Computed values

At the DFT (PBEsol) level, a (0 1 0)-oriented Au4 Cu1 Pd3 surface (C2/m) (slab thickness = 6.0 Å) shows a surface energy γ of 1.57 J/m^2.
According to EAM (force field), the (001) surface of Co2Ag2Cu (C2/m) (5.5 Å film) has a surface energy γ of 1.25 J/m^2.
At the DFT (PBEsol) level, the point defect S_I in Ac1 I1 O2 Sr1 (I4mm) (1 of 5 replaced) shows a theoretical maximum bandgap in the neighbourhood of the Fermi energy of 2.904 eV and a theoretical HOMO-LUMO gap of 0.000 eV.
According to r²SCAN+rVV10+SOC, the point defect Si_P (next to 4 Ga) in Ga2 In1 P2 Sb1 (Imm2) (1 of 10 replaced) has a theoretical maximum bandgap in the neighbourhood of the Fermi energy of 0.343 eV and a theoretical HOMO-LUMO gap of 0.000 eV.
At the HSE06 hybrid DFT level, a (1 0 0)-oriented Au1 Ga2 Pt2 surface (P4/mbm) (slab thickness = 14.8 Å) shows a theoretical band gap of 0.00 eV.
According to r²SCAN+SOC, Ir2 Mg1 Nb2 (P4/mbm) has a formation energy per atom of -0.46 eV per atom.
At the HISS+SOC level, In4GaP4Sb (Imm2) shows a theoretical band gap of 1.01 eV.
According to r2SCAN meta-GGA, Mg1 Mn1 Pd6 (I4mm) has a DOS within ~0.4 eV of E_F of 0.707 states/eV per atom, a spin polarization near the Fermi level of -10.60 % and a maximum spin magnetic moment on a single atom of 4.293 μB.
At the r2SCAN meta-GGA level, a (0 0 1)-oriented Ge3 Si3 Ta2 W1 surface (C2) (slab thickness = 13.2 Å) shows a mean NN distance of 2.534 Å, a slab thickness between the outermost nuclei of 11.53 Å and a smallest interatomic separation of 2.485 Å.
At the HSE06 hybrid DFT level, the neutral point defect V_Ag in Ag1 C1 Ca2 Ni1 (P4/mmm) (30-atom host supercell) shows a DOS within ~0.4 eV of E_F of 0.307 states/eV per atom.
At the r2SCAN meta-GGA level, Ga3 Mg4 Sn1 Sr4 (Pm) shows a density of 3.855 g/cm^3, a mean NN distance of 3.044 Å, an a-axis length of 8.040 Å, a cell length b of 4.785 Å, a c-axis lattice parameter of 8.685 Å and an angle β between the conventional lattice vectors a and c of 90.60 °.
Experiment gives MgCuVO4 (Cmcm) a = 5.693, b = 8.706, c = 6.279 Å (single crystal, single-crystal X-ray diffraction, on the paper's own axes). According to HSE06 hybrid DFT, MgCuVO4 (Cmcm) has an a-axis length of 5.692 Å, a cell length b of 8.677 Å and a c-axis lattice parameter of 6.281 Å.
At the PBEsol+DMFT level, Mo1 P3 Ta1 W1 (R3) shows a largest persistent d-electron local moment in the paramagnet of 0.062 μB and a maximum short-time (τ = 0) d-shell moment of 1.731 μB.
At the r2SCAN meta-GGA level, In2 N4 Sc1 Y1 (P2₁/m) shows a theoretical maximum bandgap in the neighbourhood of the Fermi energy of 1.598 eV and a theoretical HOMO-LUMO gap of 1.598 eV.
According to r2SCAN meta-GGA, the point defect Ni_Mn in B2 Co1 Mn2 (Cmmm) (25% Ni doping) has a DOS within ~0.4 eV of E_F of 0.463 states/eV per atom, a spin polarization near the Fermi level of -2.79 %, a total spin magnetic moment of the cell of 10.34 μB and a maximum spin magnetic moment on a single atom of 2.586 μB.
According to mBEEF, the (110) surface of Hf2NiC (Cmcm) (16.4 Å film) has a work function of 3.37 eV.